Compound, Symmetry, Method, Result, observed
Tl2O, R-3m, rev-vdW-DF2, unit cell dimension a 3.566 angstrom; unit-cell parameter c 38.419 angstrom, "a = 3.516, c = 37.67 Å (trigonal)"
rock-salt SrO, Fm-3m, DFT-LDA, unit cell dimension a 5.065 angstrom, a = 4.931 Å (diffraction)
hexagonal B2Tb, "P6/mmm, hexagonal", rVV10, unit cell dimension a 3.308 angstrom; unit-cell parameter c 3.936 angstrom, "a = 3.29, c = 3.878 Å (AlB2 type)"
LuRh2 Laves phase, -, AM05, unit cell dimension a 7.367 angstrom, a = 7.412 Å (C15 Cu2Mg type)